Simulation summary

| formula | space group | case | method | remark | result | expt. |
|---|---|---|---|---|---|---|
| Y2CdS4 thiospinel | - | -3% equibiaxial strain in (001) | PET-OMat-S (machine-learned potential) | - | cell volume per atom 25.0 Å³/atom | - |
| trigonal Ga4SeS3 | P3m1, trigonal | (0001)-plane biaxial strain: +1.5%, cell clamped out of plane | r2SCAN+D3(BJ) | - | theoretical lowest direct band-gap energy E_dir 1.638 eV | - |
| tetragonal indium(III) antimonide | P4/nmm, tetragonal | using the InBi cell parameters | optB88-vdW | doubtful | density of electronic states g(E) within roughly 0.2 eV on either side of the Fermi level 0.308 states/eV per atom; Fermi velocity averaged over the Fermi surface 4.863 10⁵ m/s | - |
| NbC | P-6m2 | on the lattice of NbN | SCAN | - | density of electronic states g(E) within roughly 0.2 eV on either side of the Fermi level 0.709 states/eV per atom; Fermi velocity averaged over the Fermi surface 4.202 10⁵ m/s | - |
| monoclinic barium disulfide | C2/c, monoclinic | (001)-plane biaxial strain: +3%, cell clamped out of plane | r2SCAN meta-GGA | - | theoretical energy gap 1.93 eV | BaS2 (C2/c): band gap = 2.72 eV (nanostructure, diffuse reflectance) |
| orthorhombic Zr2N2O | Pnma, orthorhombic | - | MACE-MPA-0 (machine-learned potential) | - | cell volume per atom 11.6 Å³/atom | - |
| orthorhombic TaWCN | Pmm2, orthorhombic | +3% strain applied along the [001] axis | PBE+SOC | - | theoretical energy gap 0.00 eV | - |
| tetragonal GaAlBi2 | P-4m2, tetragonal | - | DFT (PBEsol) | - | bulk modulus K 42 GPa | - |
| monoclinic Sn4SSeTe2 | Pm, monoclinic | - | rVV10 | - | wavenumber of the lowest-lying optical phonon at the Brillouin zone centre (negative if imaginary) 21.85 1/cm | - |
| zinc-blende boron phosphide | F-43m, cubic | +0.8% equibiaxial strain in (001) | GLLB-SC | - | theoretical lowest direct band-gap energy E_dir 3.890 eV | BP (F-43m): smallest direct gap = 4.25 eV (film, photo- and electroreflectance) |
| rhombohedral SiSn | R3m, rhombohedral | - | GFN1-xTB (tight binding) | - | cell volume per atom 27.5 Å³/atom | - |
| trigonal VTaWC3 | P3m1, trigonal | - | DFT (PBEsol) | - | formation energy -0.33 eV per atom | - |
| Pt2Ni2GeSi3 | Pm | -1.6% biaxial strain in the (100) plane | DFT (PBE) | doubtful | strain energy 6.052 meV atom⁻¹ | - |
| trigonal Ga4Al2P3As3 | P3m1, trigonal | -1% strain applied along the [11-20] axis | r2SCAN meta-GGA | - | average transverse strain 0.219 % | - |
| monoclinic Ge3Si13 | Pm, monoclinic | - | GFN1-xTB (tight binding) | doubtful | CBM effective mass 0.31 mₑ | - |
| wurtzite GaP | P63mc | +2.4% uniaxial strain along [11-20], other dimensions held | rVV10 | - | strain energy 5.245 meV atom⁻¹; axial stress under uniaxial loading (tensile positive) 3.293 GPa | - |
| orthorhombic SrLaFeO4 | Cmcm, orthorhombic | - | PBE+U | - | largest on-site spin moment 4.180 μ_B | SrLaFeO4 (K2NiF4 type, I4/mmm): ordered moment = 4.96 μB (single crystal, for Fe) |
| orthorhombic CuZnO2 | Pmma, orthorhombic | - | rev-vdW-DF2 | - | density of electronic states g(E) within roughly 0.4 eV on either side of the Fermi level 0.356 states/eV per atom | - |
| zinc-blende ZnS | F-43m, cubic | +1% equibiaxial strain in (111) | HSE06 hybrid DFT | - | theoretical lowest direct band-gap energy E_dir 2.807 eV | unstrained ZnS (β, F-43m): band gap = 3.6 eV (0 K) |
| Sr2TiHfO6 | I4/m | - | MACE-MPA-0 (machine-learned potential) | - | formation energy -3.41 eV per atom | - |
| anti-K2NiF4-type Ca4As2O | - | - | PET-OMat-S (machine-learned potential) | - | C44 39.07 GPa; polycrystalline Poisson's ratio ν (Hill average) 0.209; longitudinal acoustic velocity (polycrystalline average) 5.773 km/s; polycrystalline shear wave velocity 3.502 km/s; θ_D^el 404.8 K | - |
| hexagonal Pd6GeSi2 | P-6, hexagonal | +3% equibiaxial strain in (0001) | DFT (PBE) | doubtful: the k-mesh, or the interpolation on it, may be too coarse | density of electronic states g(E) within roughly 0.2 eV on either side of the Fermi level 0.228 states/eV per atom | - |
| orthorhombic Ga2SiO5 | Pnma, orthorhombic | - | DFT (PBEsol) | doubtful: it includes the strain energy of another functional's geometry | formation energy -2.21 eV per atom | - |
| L11 NiCu | - | under 3 GPa pressure | DFT (PBE) | without LO-TO splitting | highest Γ-point phonon frequency 276 1/cm | - |